First-principles data

Q: What does r2SCAN give for Y3SnN in P63/mmc?
A: The formation energy is -1.17 eV/atom.

Q: What does r2SCAN give for LaCuSi in I41md, no. 109?
A: The formation energy is -0.65 eV/atom.

Q: What does r2SCAN give for Hf3HgC2 in P63/mmc, no. 194?
A: The formation energy is -0.87 eV/atom.

Task: estimate the r2SCANh result for NbPtAl in F-43m, no. 216.
Answer: formation energy -0.86 eV/atom

Q: What does r2SCAN give for MgPt in Pm-3m, no. 221?
A: The formation energy is -0.88 eV/atom.
In experiments on MgPt (P213), the formation enthalpy is -157 kJ/mol (give or take 0.022, at 298 K, by solution calorimetry).

Task: estimate the r2SCAN+U result for Ba2FeTaO6 in Fm-3m, no. 225.
Answer: formation energy -3.00 eV/atom

Task: estimate the HSE06+D3 result for SnS in P21/m, no. 11.
Answer: formation energy -0.52 eV/atom
As measured, SnS (Pnma) has a formation enthalpy of -100 kJ/mol (298 K).

Q: What does r2SCAN give for ZrCoH3 in Cmcm?
A: The formation energy is -0.44 eV/atom.